Task: estimate the HSE12s result for double perovskite La₂ZnIrO₆.
Answer: total magnetic moment per atom 0.10 μB/atom

Q: What does HISS give for the (001) surface plane of Y₃Cu₄Si₂ (C2/m, monoclinic) (15.3 Å film) (remark: doubtful: it includes the strain energy of another functional's geometry)?
A: The surface energy is 1.21 J m⁻².

Task: estimate the PBEsol result for Co₂Pt₆Cu₅Ni₃ (C2, monoclinic) (remark: doubtful: it relaxed to a cell whose proportions differ from the given one's by over 8%).
Answer: volume 12.6 Å³/atom

Q: What does evGW@r²SCAN give for CdZn₂O₃ (Cmc2₁, orthorhombic)?
A: The calculated energy band gap is 2.04 eV.

Q: What does PBEsol give for the (110) surface plane of Cs₂KCrBr₆ (Fm-3m, cubic) (7.9 Å film)?
A: The ionization potential is 5.22 eV.

Task: estimate the HSE06 result for the (100) surface plane of Mg₂HfO₄ (C2/m, monoclinic) (21.1 Å film).
Answer: surface energy 0.74 J m⁻²

Task: estimate the AK13 result for a neutral vacant Se site (next to 2 Ac, 3 Na and 1 Y) in Na₂AcYSe₄ (P2/m, monoclinic) (32-atom cell).
Answer: total magnetic moment per cell 0.003 μ_B

Task: estimate the r²SCAN+D3(BJ)-ATM result for the (11-20) surface plane of Zn₄S₃Te (R3m, rhombohedral) (5.9 Å film).
Answer: conduction band minimum below the vacuum level 3.45 eV

Task: estimate the HSE03+SOC result for the (110) surface plane of CaMgLa₂ (P4/mmm, tetragonal) (14.1 Å film).
Answer: electron work function 2.87 eV

Task: estimate the mBEEF result for the (110) surface of AgAuSn (F-43m) (9.0 Å film) (remark: doubtful).
Answer: mean density of states in a window of roughly ±0.2 eV centred on EF 0.278 states/eV per atom

Q: What does r2SCAN give for Ba₂NH (P-3m1, trigonal)?
A: The calculated energy band gap is 1.83 eV.

Task: estimate the PBEsol+DMFT result for Ta₃V₃Si₂Ge (P-6, hexagonal).
Answer: calculated energy band gap 0.00 eV

Task: estimate the r2SCAN result for a thin (110)-oriented layer of NiAlP (about 12 Å thick (on the ordered crystal's own axes), with Ga for the outermost Al).
Answer: electron work function 4.64 eV

Task: estimate the MACE-MPA-0+D3(BJ) (machine-learned potential) result for Hg₂Zn₃Se₄Te (R3m, rhombohedral).
Answer: frequency of the lowest Γ-point optical mode (negative values denote imaginary frequencies) 13.68 cm-1

Task: estimate the PBEsol result for a neutral vacant Al site (site 2 of 6) in Ru₃CuAl₆ (Amm2, orthorhombic) (30-atom cell).
Answer: mean density of states in a window of roughly ±0.4 eV centred on EF 0.366 states/eV per atom

Q: What does r2SCAN give for P substituting for S in RbSO₄F (P-1, triclinic) (16.7% P)?
A: The a-axis length is 5.528 Å, the lattice parameter b is 5.569 Å, the unit-cell parameter c is 7.540 Å, the mean distance between the dopant and its 3 nearest neighbours is 1.507 Å and the relative change in volume per atom is 0.684 %.

Q: What does r²SCAN+D3(BJ)-ATM give for IrIn₃ (Pnma, orthorhombic)?
A: The mean density of states in a window of roughly ±0.4 eV centred on EF is 0.355 states/eV per atom.

Task: estimate the HSE06 result for the (110) surface plane of zincblende BePo (F-43m, cubic) (12.3 Å film).
Answer: average distance from each atom to its closest neighbor 2.494 Å, distance between the top and bottom atomic planes of the slab 10.68 Å and shortest interatomic contact 2.458 Å

Task: estimate the HISS result for the (100) surface plane of Ti₂Pd₂Ag (P4/mbm, tetragonal) (3.7 Å film).
Answer: electron work function 3.96 eV

Q: What does r2SCAN give for La₃IrSn₃Ge₂ (P-62m, hexagonal)?
A: The volume is 25.2 Å³/atom.

Task: estimate the rMS-RPBEl result for Zr substituting for Ta in ScTaRuIr (F-43m, cubic) (1 in 8) (remark: doubtful: it includes the strain energy of another functional's geometry).
Answer: ΔE_sub -0.94 eV

Task: estimate the r2SCAN result for Y2Cu2O5 (C2/m).
Answer: volume 12.1 Å³/atom
In experiments on Y2Cu2O5 (Pna21), the volume is 13.05 Å³/atom (diffraction).

Q: What does LDA give for a neutral Se antisite on the S site in Pb₃CdSSe₃ (P1, triclinic) (32-atom cell, from the pure elements) (remark: doubtful: it includes the strain energy of another functional's geometry)?
A: The formation energy is 0.05 eV.

Task: estimate the PBEsol result for the (110) surface of Ti4CuZn (P4/mmm) (4.1 Å film).
Answer: electron work function 4.13 eV